- Sr3CdTa8O24 in P-31m: HSE06 calculated Eg 5.58 eV
- ZrIr3B4 in P63/m: PBE calculated Eg 0.00 eV
- ScCoIn2 in Cmcm: r2SCAN calculated Eg 0.00 eV
- HTT La2NiO4: PBE+U calculated Eg 1.94 eV [measured: band gap 4.0 eV (K2NiF4 type)]
- Li2SiF6 (lithium hexafluorosilicate) in P312: r2SCAN calculated Eg 9.49 eV
- CdCrO3(SO4) in P21: r2SCAN calculated Eg 2.76 eV
- LiCaF3 in Pnma, no spin: PBE calculated Eg 6.91 eV
- BaMo6S8 in R-3: PBE calculated Eg 0.00 eV
- LiBa2OsO6 in Fm-3m: PBE calculated Eg 0.00 eV
- RbNa2Be3Sb3 in P-62m: HSEsol calculated Eg 1.03 eV
- Ba3Ta2O8 in R-3m: an optimally tuned hybrid with spin-orbit coupling calculated Eg 7.02 eV
- cubic lead(II) fluoride: G0W0 with spin-orbit coupling calculated Eg 6.71 eV [measured: band gap 5.84 eV (298 K, reflectance)]
- Cr2S2Cl in Pnma: r2SCAN calculated Eg 0.61 eV
- BaEuSiO4 in Cm: PBE calculated Eg 0.00 eV
- PbMgF6 in R-3: HSE06 calculated Eg 5.45 eV
- MgNi4O8 in R-3m: r2SCAN+U calculated Eg 0.78 eV
- Pb5Hg2Br10 in Amm2: HSE06 calculated Eg 2.46 eV
- KAs2BrCl6 in Ima2: HSE06 calculated Eg 4.09 eV
- LiPbF3 in Pm-3m: HSE06 calculated Eg 5.27 eV
- Y2WO6 (yttrium oxytungstate) in Cm: r2SCAN calculated Eg 2.65 eV
- YbWO4 in I41/amd: PBE calculated Eg 0.13 eV
- Pb2YF7 in Immm: PBE calculated Eg 4.34 eV
- Li2MnOSe in Pmma: r2SCAN calculated Eg 1.26 eV
- Na2LiBe2F7 in P-421m: DD-r2SCANH calculated Eg 14.09 eV